Calculated properties

crystal	space group	experimental value	method	cell volume per atom [A^3/atom]
Au1 Bi1 Pd4	C2/m, #12	-	DFT-r2SCAN	16.9
C8H12Cl6N4O2Re	P21/c, #14	-	r2SCAN+rVV10	12.3
Cl1 Po1 Sb1	P3m1, #156	-	r2SCAN+rVV10	31.6
Ba1 Ca1 O9 P2 V1	P21/c, #14	volume 13.03 Å³/atom (diffraction)	r2SCAN+U	13.1